[PET-MAD-S 1.6 (machine-learned potential)] Cd4 S1 Se1 Te2 [R3m, no. 160], +1% biaxial strain in (0001), no Poisson relaxation: strain energy per atom = 1.853 meV per atom, mean in-plane stress (negative in compression) = 0.946 GPa
[rVV10] Ge3 Se2 Sn3 Te4 [Cm, no. 8]: V/N = 30 Å³ per atom
[PBEsol] MnFe2Co [R-3m] (remark: doubtful): V/N = 10 Å³ per atom
[r2SCAN] Al1 In2 N4 Sc1 [I4/mmm, no. 139], under 8 GPa: wavenumber of the lowest-lying optical phonon at the Brillouin zone centre (negative if imaginary) = -162.9 1/cm
[PBEsol+D3(BJ)] Ag1 Br2 Cs1 [R-3m, no. 166] (remark: without LO-TO splitting): top zone-centre optical mode = 131 1/cm
[PBEsol] B19 MoIr [Pmma, no. 51], biaxially strained by +2% in the (001) plane: V/N = 15 Å³ per atom; vs observed: unstrained MoIr (Pmma): volume 14.64 Å³/atom (diffraction)
[r2SCAN] In1 Nb1 O4 [Pnc2, no. 30], biaxially strained by +1.2% in the (001) plane: largest O–ligand distance in the first coordination shell = 2.200 Å, out-of-plane strain ε⊥ for the (001) orientation = -1.242 %
[r2SCAN] Cr2 In1 N3 Y6 [C2/m, no. 12] (remark: not the ground state): V/N = 21 Å³ per atom
[PBEsol] RbKLiAs [P21/m]: formation energy per atom = -0.4 eV atom⁻¹
[HSEsol] Fe5 Hf1 [Cmmm, no. 65]: N(E) within ~0.2 eV of EF = 0.409 states/eV per atom, spin polarisation near the Fermi level = -21.14 %, largest atomic spin magnetic moment = 3.088 μ_B
[HSE06] Au2 Ba1 P4 [Fddd, no. 70], biaxially strained by +1% in the (010) plane: computed VBM–CBM gap = 0.7 eV
[HSE06] rock-salt GaP [Fm-3m, no. 225]: computed VBM–CBM gap = 0.0 eV; vs observed: GaP (F-43m): band gap 2.24 eV (p-type)
[r2SCAN] Cd1 Mg2 O4 Zn1 [I-42m, no. 121], +2.4% biaxial strain in (001), no Poisson relaxation: wavenumber of the lowest-lying optical phonon at the Brillouin zone centre (negative if imaginary) = 126.5 1/cm, mean high-frequency relative permittivity = 3.744, orientationally averaged refractive index in the long-wavelength limit = 1.935
[r2SCAN] Cd1 Mg1 Se2 Te4 Zn4 [C222, no. 21], sheared by +1.2% between the [100] and [010] axes (remark: without LO-TO splitting): top zone-centre optical mode = 288 1/cm
[HSE06] Ni1 Si1 Sr1 [P4/nmm, no. 129]: N(E) within ~0.2 eV of EF = 0.513 states/eV per atom, arithmetic mean of the Voigt and Reuss shear moduli = 21.97 GPa, VRH Young's modulus = 52.95 GPa, single-crystal elastic constant C11 = 102.2 GPa, single-crystal elastic constant C12 = -0.56 GPa, single-crystal elastic constant C13 = 13.21 GPa
[PET-OMat-S (machine-learned potential)] half-Heusler TiPtGe, +2% uniaxial deformation along [001]: V/N = 18 Å³ per atom
[HSE06] I1 Mg1 O6 Tl1 [P312, no. 149], under 12 GPa: relative volume variation = -7.177 %
[r2SCAN] MgGeO3 ilmenite, uniaxial strain ∥ [0001]: -3%, transverse dimensions constant: strain energy per atom = 8.917 meV per atom, uniaxial tensile stress (negative in compression) = -10.00 GPa
[r2SCAN] Ag1 Co1 Ti4 [P4/mmm, no. 123]: a-axis lattice constant = 2.968 Å, c = 10.73 Å, theoretical density = 6.292 g cm⁻³, mean nearest-neighbor separation = 2.708 Å
[PET-OMat-S (machine-learned potential)] ZrGeSiN4 [Imma]: arithmetic mean of the Voigt and Reuss shear moduli = 131.0 GPa, VRH Young's modulus = 322.8 GPa, isotropic Poisson ratio (VRH) = 0.232, vL (polycrystal) = 8.363 km s⁻¹, polycrystalline shear wave velocity = 4.939 km s⁻¹, θD from elastic constants = 733.5 K
[DD-r²SCANH] BaGeAs2O8 [C2/m], +0.5% biaxial strain in the (001) plane: computed Eg^dir = 7.130 eV
[PET-OMat-S (machine-learned potential)] AlB2-type ScB2 [P6/mmm, no. 191], biaxially strained by -1.6% in the (0001) plane: V/N = 10 Å³ per atom; vs observed: unstrained ScB2 (P6/mmm): volume 10.08 Å³/atom (diffraction)
[rVV10] O2 Pd1 [P-3m1, no. 164] (remark: doubtful: it relaxed to a cell whose proportions differ from the given one's by over 8%): arithmetic mean of the Voigt and Reuss shear moduli = 47.15 GPa, VRH Young's modulus = 117.9 GPa, single-crystal elastic constant C11 = 300.1 GPa, single-crystal elastic constant C12 = 79.95 GPa, single-crystal elastic constant C13 = 34.15 GPa
[PBEsol] YAgS2 [P3m1]: conduction-band effective mass = 0.84 m₀
[r2SCAN] Be1 Se1 Te4 Zn4 [Imm2, no. 44], +1.5% biaxial strain in (100), no Poisson relaxation: wavenumber of the lowest-lying optical phonon at the Brillouin zone centre (negative if imaginary) = 46.22 1/cm, mean high-frequency relative permittivity = 7.419, orientationally averaged refractive index in the long-wavelength limit = 2.724
[HSE06+D3(BJ)] YZnPS [R-3m] (remark: without LO-TO splitting): top zone-centre optical mode = 327 1/cm
[LAK] Al6 Ga2 Mn1 [P-62m, no. 189] (remark: doubtful: it includes the strain energy of another functional's geometry): formation energy per atom = 0.1 eV atom⁻¹
[HSE12s] Pt1 Rh3 [Pm-3m, no. 221]: wavenumber of the lowest-lying optical phonon at the Brillouin zone centre (negative if imaginary) = 163.7 1/cm
[LC-ωPBE] ordered Li3Sb0.5As0.5 [P-3m1, no. 164], superlattice period 2 + 2: computed VBM–CBM gap = 4.8 eV
[HISS] C2 Ge1 Si2 Sn5 [Cm, no. 8]: N(E) within ~0.4 eV of EF = 0.032 states/eV per atom, ΔE_mix vs. Imm2 Sn5GeSi4 and Imm2 Sn5GeC4 = 83.73 meV per atom
[PBEsol] trigonal BaSi2 [P-3m1]: V/N = 25 Å³ per atom; vs observed: volume 25.20 Å³/atom (diffraction)
[HSE06] RbLiBr2 [Immm]: computed Eg^dir = 5.412 eV